Band gap: calculated and measured

A15 Ti3Sb
- calculated, revPBE: 0.00 eV
- calculated, HSE06: 0.00 eV
- calculated, PBEsol: 0.00 eV
- calculated, LDA: 0.00 eV
- calculated, PBEsol+SOC: 0.00 eV
- calculated, PBE: 0.00 eV
- calculated, r2SCAN: 0.00 eV
- calculated, PW91: 0.00 eV
- experiment: 0 eV (a metal, no gap)

SnS (Pnma)
- calculated, PBEsol: 0.60 eV
- calculated, PBE: 0.65 eV
- calculated, derived from G0W0@r2SCAN: 1.07 eV
- calculated, r2SCAN: 0.73 eV
- calculated, PBE0: 1.74 eV
- calculated, PBE0@PBE: 1.53 eV
- calculated, HSE06: 0.97 eV
- calculated, MS2: 0.63 eV
- experiment: 1.01 eV (powder, diffuse reflectance spectroscopy)

Pb3O4 (P42/mbc)
- calculated, GW (G0W0@r2SCAN): 2.23 eV
- calculated, HSE06: 2.09 eV
- calculated, PBE0: 2.85 eV
- calculated, LDA: 1.19 eV
- calculated, TASK: 2.02 eV
- calculated, r2SCAN: 1.52 eV
- calculated, PBEsol: 1.17 eV
- calculated, mBJ: 1.90 eV
- experiment: 2.14 eV (red lead)
- experiment: 2.25 eV (red lead)

Tl3PS4 (Pnma)
- calculated, r2SCAN: 2.43 eV
- calculated, PBEsol: 1.79 eV
- calculated, r2SCANh, on the r2SCAN+rVV10 structure: 2.74 eV
- calculated, PBE0: 3.71 eV
- calculated, HSE06: 2.63 eV
- calculated, PBE0, on the r2SCAN+rVV10 structure: 3.29 eV
- calculated, CAM-B3LYP, on the r2SCAN+rVV10 structure: 5.24 eV
- calculated, LDA: 1.54 eV
- experiment: 2.0 eV (from S K emission and absorption edges, error 0.2 eV, X-ray emission and absorption)
- experiment: 2.2 eV (from P K emission and absorption edges, error 0.3 eV, X-ray emission and absorption)